Calculations on Mg4ZnO5 (R-3m) with PBE yield a volume of 10 Å³ per atom. Calculations on rhombohedral CuCrS2 (R3m, rhombohedral) with PBEsol (remark: doubtful: the gap is so narrow that the bands may be crossed or inverted) yield a theoretical band gap of 0.1 eV. In experiments on CuCrS2 (R3m), the band gap is 0.83 eV (nanostructure, UV-vis-NIR absorption). Calculations on cubic RbLi2Sb (Fm-3m, cubic) with HSEsol yield a theoretical smallest direct gap of 2.077 eV. Calculations on trigonal Mg3MnZn2O6 (P3m1, trigonal) (0% unlike-species pairs, P3m1 ordering) with PBE yield a density of states within about 0.4 eV of the Fermi level of 0.043 states/eV per atom, a spin polarisation near the Fermi level of 67.35 % and a largest spin moment on one atom of 4.317 μB. Calculations on delafossite CuScO2 (R-3m) with optB88-vdW yield a lowest optical phonon at the zone centre (negative if imaginary) of 113.3 cm⁻¹. With MACE-MPA-0 (machine-learned potential), we obtain for MnAu2 (I4/mmm) (-1.5% biaxial strain in the (001) plane) a volume of 17 Å³ per atom. With r²SCAN, we obtain for Rb2PbClF6 (Fm-3m) a theoretical band gap of 0.0 eV. With PET-OMAD-S (machine-learned potential), we obtain for orthorhombic HfTi3Si8 (Pmm2, orthorhombic) a lowest optical phonon at the zone centre (negative if imaginary) of 98.35 cm⁻¹. Calculations on trigonal YGaN2 (P3m1, trigonal) with LDA (remark: doubtful) yield a hole mass (harmonic mean over directions) of 1.654 m_e. With PET-MAD-S 1.6 (machine-learned potential), we obtain for rhombohedral Hf2Y (R-3m, rhombohedral) an elastic constant C44 of 37.66 GPa, a Poisson's ratio (Hill average) of 0.213, a longitudinal speed of sound in a polycrystal of 3.471 km/s, a transverse speed of sound in a polycrystal of 2.097 km/s and an elastic Debye temperature of 235.6 K. With r²SCAN, we obtain for trigonal Cd3S2Se (P-3m1, trigonal) a theoretical band gap of 0.3 eV. Calculations on rock-salt LiBr (Fm-3m) with PBEsol0 yield a theoretical smallest direct gap of 6.851 eV. Measurements on LiBr (Fm-3m) find a band gap of 7.6 eV (rock salt, mostly low-temperature values). With WC, we obtain for SnMoS4 (Imma) a density of states within about 0.4 eV of the Fermi level of 0.483 states/eV per atom. With optB88-vdW, we obtain for tetragonal SrNi2As2 (P4/nmm, tetragonal) a density of states within about 0.2 eV of the Fermi level of 0.686 states/eV per atom. With rev-vdW-DF2, we obtain for orthorhombic W3MoS8 (Pmm2, orthorhombic) (under biaxial strain of +1.6% in the (010) plane) a theoretical smallest direct gap of 1.489 eV. As measured, Mo0.25W0.75S2 (alloy, P63/mmc) has an optical gap of 1.9 eV (1 layer, reflectance contrast at room temperature). Calculations on WMoS2Se2 (P3m1) (-1.5% biaxial strain in the (0001) plane) with PBE+D3(BJ) yield a volume of 18 Å³ per atom. With HSE06@PBE, we obtain for trigonal Zn6SeTe5 (P3m1, trigonal) (+2% strain along the [1-100] axis, no transverse cell relaxation) a theoretical smallest direct gap of 1.463 eV. With Stillinger-Weber (force field), we obtain for orthorhombic Cd2Hg3Se2Te3 (Imm2, orthorhombic) (under biaxial strain of -3% in the (001) plane) an energy relative to the unstrained cell of 10.58 meV/atom and a mean in-plane stress, positive in tension of -1.774 GPa. With MACE-MPA-0 (machine-learned potential), we obtain for Sn2HfSiO8 (Cmm2) a bulk modulus of 202 GPa. Calculations on monoclinic PbSi2Ge3 (Cm, monoclinic) with PBEsol yield a mean distance from the Pb site to its 4 nearest neighbours of 2.656 Å. Calculations on ZrTiCo2As2 (P-4m2) with PBEsol yield an elastic Debye temperature of 473.0 K. Calculations on monoclinic Lu2TaNbO8 (P2, monoclinic) (+2.4% (010) biaxial strain, out-of-plane dimension fixed) with PBE yield a theoretical band gap of 3.6 eV. Calculations on a 2D slab of Re2S3Se (with the lattice vectors of W2S3Se) with WC (remark: doubtful) yield a work function of 4.7 eV. With rigid-ion Morse (force field), we obtain for orthorhombic MgCr2O4 (Cmc21, orthorhombic) (uniaxial strain ∥ [001]: +1%) an energy relative to the unstrained cell of 0.914 meV/atom and a uniaxial stress, positive in tension of 3.050 GPa.